First-principles data

| compound | space group | case | observed | functional | remark | result |
|---|---|---|---|---|---|---|
| CaO₆Sc₂Zr | #14 | (010) face, 7.7 Å thin film | - | PBEsol | - | surface energy 0.9 J/m² |
| AuHf₄Zn | #12 | - | - | PBEsol | - | lattice constant a 11.80 Å; lattice constant b 3.214 Å; lattice constant c 6.387 Å; density 13.91 g/cm³; mean distance to the nearest neighbour 2.899 Å; β of the conventional cell 105.7 ° |
| BiSbTe₃ | #160 | two-dimensional (2D) nanosheet, 3L | - | LDA | - | electron affinity 4.7 eV |
| SnSi3 | P3m1 | (11-20) surface, 6.0 Å film, hydrogen-capped | - | HSEsol | - | computed band gap 2.7 eV |
| gallium(III) arsenide | #119 | Ga-site Er, biaxial ε∥ = +3% on (001), doping level 1/16 | - | PBEsol | - | net spin moment of the cell 2.922 μB; largest spin moment on one atom 2.643 μB |
| AlNbO4 | Pnc2 | (010) surface, 4.6 Å film | - | r2SCAN | - | ionization energy 9.1 eV |
| CoGe₂Mn | #191 | - | - | PBEsol | - | density of states within about 0.4 eV of the Fermi level 0.681 states/eV per atom; spin polarisation near the Fermi level 13.32 %; largest spin moment on one atom 1.706 μB |
| wurtzite silver(I) bromide | - | (112̄0) face, 8.7 Å thin film | AgBr (Fm-3m): electron affinity = 3.5 eV (approximate value) | LDA | - | electron affinity 5.0 eV |
| Br₂I₂PbSr | #12 | two-dimensional (2D) nanosheet, 2L | - | PBE+D3(BJ) | - | mean distance to the nearest neighbour 3.118 Å; height between the outermost atoms 10.66 Å; mean spacing of the layers 6.810 Å |
| In₆SSeTe₄ | #8 | - | - | PBEsol+D3(BJ) | doubtful: it includes the strain energy of another functional's geometry | energy of mixing from In6Se5S and In6Te5S in the Cm structure 7.456 meV/atom |
| infinite-layer CaCuO₂ | - | Cu-site Ag, 25% Ag doping | - | PBE | - | density of states within about 0.4 eV of the Fermi level 0.179 states/eV per atom |
| wurtzite magnesium telluride | - | neutral antisite Mg on the Te sublattice, 36-atom simulation cell, -0.5% equibiaxial strain parallel to (0001) | - | PBE | - | net spin moment of the cell 1.997 μB; largest spin moment on one atom 0.078 μB |
| orthorhombic TiNiSi | Pnma | (100) surface, 12.2 Å film | - | PBEsol | - | density of states within about 0.2 eV of the Fermi level 0.557 states/eV per atom |
| AlGa₂P₃ | #156 | (112̄0) face, 3.8 Å thin film | - | LDA | - | surface energy 0.8 J/m² |
| Ag₃Cl₅Cu₂ | #12 | - | - | PBEsol | - | mean distance from Ag to its 6 nearest neighbours 2.706 Å |
| Cd4S2SeTe | Cm | (010) surface, 4.3 Å film | - | PBEsol | - | ionization energy 5.9 eV |
| chalcopyrite silver aluminium telluride | - | - | volume = 29.31 Å³/atom (diffraction) | PET-MAD-S 1.6+D3(BJ) (machine-learned potential) | - | volume 30 Å³ per atom |
| BiSbSnTe₄ | #160 | two-dimensional (2D) nanosheet, 2L | - | rev-vdW-DF2 | doubtful | ionization energy 5.0 eV |
| beta-silicon nitride | #176 | N-site C (site 1 of 2), 1 of 16 replaced | undoped Si3N4 (amorphous): band gap = 5.0 eV (approximate value) | PBE0 | doubtful | computed widest gap near the Fermi level 2.690 eV; net spin moment of the cell 1 μB |
| epsilon-indium monoselenide | - | two-dimensional (2D) nanosheet, 3L | - | vdW-DF2 | - | ionization energy 5.6 eV |
| ZrNbN2 | P-6m2 | neutral Nb vacancy, 36-atom cell | - | PBE | - | mean outward shift of the defect site's first shell of neighbours 0.119 Å; largest shift of a host atom 0.139 Å |
| dipotassium molybdate | #2 | K-site Ba (site 2 of 2), 1 of 8 replaced | - | r2SCAN+rVV10 | - | net spin moment of the cell 1 μB; largest spin moment on one atom 0.635 μB |
| ordered In₀.₃₇₅Ga₀.₂₅Al₀.₃₇₅N | #6 | - | - | r2SCAN+D4 | - | computed widest gap near the Fermi level 1.553 eV; computed gap between filled and empty levels 1.553 eV |
| Al₂Ni | #139 | - | - | PBEsol | - | lattice constant a 3.124 Å; lattice constant c 8.070 Å |